[hybrid DFT (HSE06)] Li2BaSnO4 (I-42m): ρ = 4.952 g/cm3, average nearest-neighbour interatomic distance = 2.076 Å, cell parameter a = 5.527 Å, c-axis length = 7.329 Å, mean bond length between the Sn site and its 4 nearest neighbours = 1.960 Å
[DFT (r2SCAN)] MgCd2Se2Te (Cm): ρ = 4.928 g/cm3, average nearest-neighbour interatomic distance = 2.644 Å, cell parameter a = 14.57 Å, lattice parameter b = 4.407 Å, c-axis length = 6.186 Å, conventional unit-cell parameter β = 114.9 degrees
[DFT-PBEsol] scheelite-type silver pertechnetate (I41/a): ρ = 5.721 g/cm3, c-axis length = 11.33 Å; vs expt.: a = 5.319, c = 11.875 Å (scheelite, X-ray diffraction)
[DFT (r2SCAN)] Ti2AgAl3 (Cmmm): ρ = 4.914 g/cm3, average nearest-neighbour interatomic distance = 2.772 Å, cell parameter a = 3.786 Å, lattice parameter b = 12.36 Å, c-axis length = 4.111 Å, mean bond length between the Ag site and its 12 nearest neighbours = 2.845 Å
[DFT (r2SCAN)] Hf2ZrSe5S (Cm): ρ = 6.390 g/cm3, average nearest-neighbour interatomic distance = 2.620 Å, cell parameter a = 19.49 Å, lattice parameter b = 3.794 Å, c-axis length = 6.153 Å, conventional unit-cell parameter β = 91.59 degrees
[DFT (r2SCAN)] CuPO4 (I-4): ρ = 3.694 g/cm3, average nearest-neighbour interatomic distance = 1.590 Å, cell parameter a = 5.515 Å, c-axis length = 4.685 Å, mean bond length between the P site and its 4 nearest neighbours = 1.540 Å
[DFT-PBEsol] ZrGeTe (P4/nmm): ρ = 7.655 g/cm3, average nearest-neighbour interatomic distance = 2.840 Å, cell parameter a = 3.838 Å, c-axis length = 8.583 Å, mean bond length between the Zr site and its 9 nearest neighbours = 2.935 Å; vs expt.: density 7.51 g/cm³ (tetragonal, directly measured, not X-ray), a = 3.83, c = 8.6 Å (diffraction)
[DFT (r2SCAN)] Ca2Ni3Au (R-3m): ρ = 7.611 g/cm3, average nearest-neighbour interatomic distance = 2.724 Å, cell parameter a = 5.131 Å, c-axis length = 13.01 Å, mean bond length between the Ni site and its 6 nearest neighbours = 2.586 Å
[DFT-PBEsol] Mn5Al2 (R-3m) (remark: doubtful): ρ = 6.874 g/cm3, average nearest-neighbour interatomic distance = 2.395 Å, cell parameter a = 3.990 Å, c-axis length = 17.27 Å, average distance from the Mn site to the atoms in its nearest-neighbour shell = 2.565 Å
[DFT (r2SCAN)] MgLaGa2 (P4/mmm): ρ = 5.398 g/cm3, average nearest-neighbour interatomic distance = 3.177 Å, cell parameter a = 4.619 Å, c-axis length = 4.364 Å, mean bond length between the Ga site and its 12 nearest neighbours = 3.207 Å
[r2SCAN+D3(BJ)] LiHgBr3 (C2/m): ρ = 5.140 g/cm3, average nearest-neighbour interatomic distance = 2.599 Å, cell parameter a = 13.40 Å, lattice parameter b = 3.966 Å, c-axis length = 10.88 Å, conventional unit-cell parameter β = 91.72 degrees
[DFT (r2SCAN)] VMnRu2 (P4/mmm): ρ = 9.555 g/cm3, average nearest-neighbour interatomic distance = 2.591 Å, cell parameter a = 4.196 Å, c-axis length = 3.040 Å, mean bond length between the V site and its 14 nearest neighbours = 2.763 Å